Calculated properties

Task: estimate the M05-2X result for AgRhO2 [P63/mmc] (using the AuRhO2 cell parameters).
Answer: calculated band gap 5.67 eV
Experimentally, AgRhO2 (R-3m) has an optical gap of 1.7 eV (the onset of absorption, at an unstated temperature, by diffuse reflectance, on a powder in KBr).

Q: What does DFT (PBEsol) give for RhPdNi2Ge2 [P4mm] (remark: without LO-TO splitting)?
A: The ω_max(Γ) is 302 cm⁻¹.

Task: estimate the evGW0@r2SCAN result for PdPbF6 [R-3] (+2% biaxial strain in the (0001) plane).
Answer: calculated band gap 5.05 eV

Q: What does LDA+U give for Ca2CuO2Br [R-3m]?
A: The calculated min. direct gap is 3.378 eV.

Task: estimate the r2SCAN+rVV10 result for HfTe2Se [P21/m].
Answer: volume per atom 26.7 Å3/atom

Q: What does r2SCAN meta-GGA give for SnSi4Ge2C [Cm] (-1.5% biaxial strain in the (001) plane)?
A: The lowest zone-centre optic mode frequency (negative when imaginary) is 49.32 cm⁻¹.

Q: What does DFT (PBEsol) give for AgAuSn [R-3m]?
A: The formation enthalpy is -0.07 eV/atom.

Task: estimate the DD-r2SCANH result for CsPbIrH6 [P3m1].
Answer: calculated band gap 3.65 eV

Q: What does HSE06 hybrid DFT give for CaIrGa3 [I4mm]?
A: The density of electronic states g(E) within roughly 0.2 eV on either side of the Fermi level is 0.410 states/eV per atom.

Task: estimate the PET-OMat-S (machine-learned potential) result for MnPtBr6 [R-3] (remark: not the ground state).
Answer: lowest zone-centre optic mode frequency (negative when imaginary) 57.07 cm⁻¹

Q: What does PET-MAD-S 1.6 (machine-learned potential) give for Fr2RbK3H6 [Cm]?
A: The formation enthalpy is -0.20 eV/atom.

Task: estimate the r2SCAN+SOC result for HfTaCS [P-6m2].
Answer: formation enthalpy -1.19 eV/atom

Task: estimate the PET-OMAD-S (machine-learned potential) result for TaW3 [Immm] (under biaxial strain of -1% in the (001) plane) (remark: without LO-TO splitting).
Answer: ω_max(Γ) 217 cm⁻¹

Q: What does HSE06 hybrid DFT give for In2Al2N3As [Cm]?
A: The formation enthalpy is -0.36 eV/atom.

Task: estimate the GFN1-xTB (tight binding) result for GeSi2 [P-3m1] (at 1.5 GPa).
Answer: volume per atom 22.4 Å3/atom

Q: What does MACE-MPA-0 (machine-learned potential) give for Zr2TiAuN [P4/mmm]?
A: The bulk modulus B is 138 GPa.

Task: estimate the CHGNet 0.3.0 (machine-learned potential) result for CsCl-type MnRh (under biaxial strain of +1.6% in the (110) plane).
Answer: lowest zone-centre optic mode frequency (negative when imaginary) 29.98 cm⁻¹

Q: What does r2SCAN meta-GGA give for HgCN2 [I-42d]?
A: The hole effective mass (harmonic mean over directions) is 1.165 m_e.

Q: What does r2SCAN meta-GGA give for LaCo2BGe [I4mm]?
A: The electrical resistivity at 300 K is 34.5 uOhm cm.

Task: estimate the DFT (PBEsol) result for Pb5Mg2S5Se2 [R3m].
Answer: volume per atom 24.2 Å3/atom

Task: estimate the r2SCAN+SOC result for GaIn6P2As5 [R3m] (remark: doubtful: the gap is so narrow that the bands may be crossed or inverted).
Answer: calculated band gap 0.13 eV

Task: estimate the r2SCAN meta-GGA result for CuIn2AsS2 [I-4m2].
Answer: calculated band gap 0.00 eV

Q: What does DFT-LDA give for NaIn2I3 [Immm] (under biaxial strain of -1.5% in the (010) plane)?
A: The ΔE vs. the undeformed cell is 3.057 meV atom⁻¹ and the average in-plane stress (σxx + σyy)/2 (tensile > 0) is -0.965 GPa.

Q: What does r2SCAN+D3(BJ) give for HfZrTiSe4S2 [Cm] (remark: doubtful: the cell and its end members may not have kept one structure)?
A: The mixing enthalpy with respect to Cm HfZrTiS6 and Cm HfZrTiSe6 is -4.255 meV atom⁻¹.

Task: estimate the DFT (PBEsol) result for MnAg2 [P4/nmm] (remark: not the ground state).
Answer: θD^el 296.6 K

Task: estimate the mBJ result for Li2PbGeTe4 [I-42m].
Answer: calculated band gap 0.91 eV

Q: What does DFT (PBEsol) give for Mg4RhPd2Au [R-3m] (+2% strain along [0001], no Poisson relaxation)?
A: The density of electronic states g(E) within roughly 0.2 eV on either side of the Fermi level is 0.427 states/eV per atom, the ΔE vs. the undeformed cell is 3.584 meV atom⁻¹ and the σ_uniaxial (tensile > 0) is 3.578 GPa.

Task: estimate the DFT (PBEsol) result for Hg2Cd2Se3Te [Pm] (+0.75% biaxial strain in the (100) plane).
Answer: volume per atom 30.2 Å3/atom

Task: estimate the PBEsol+DMFT result for A15-type V3Ge.
Answer: long-time d-shell moment in the paramagnet (maximum over sites) 0.317 Bohr magnetons, highest instantaneous on-site magnetic moment of the d electrons 1.889 Bohr magnetons and quasiparticle mass enhancement 1/Z 1.328

Q: What does MACE-MPA-0 (machine-learned potential) give for In4GaP5 [I-4] (-4.5% strain along [100], no Poisson relaxation)?
A: The ΔE vs. the undeformed cell is 18.18 meV atom⁻¹ and the σ_uniaxial (tensile > 0) is -5.236 GPa.

Q: What does LAK give for CuAg2C3N3S3 [Cm] (remark: doubtful: it includes the strain energy of another functional's geometry)?
A: The mixing enthalpy with respect to R3m CuCNS and R3m AgCNS is 2.526 meV atom⁻¹.

Task: estimate the HSE06 hybrid DFT result for NbVMo2 [Fm-3m].
Answer: elastic stiffness constant C44 40.84 GPa, Poisson's ratio (Voigt–Reuss–Hill average) 0.373, aggregate compressional wave velocity VP 6.024 km/s, speed of sound (shear waves, polycrystal) 2.714 km/s and θD^el 367.5 K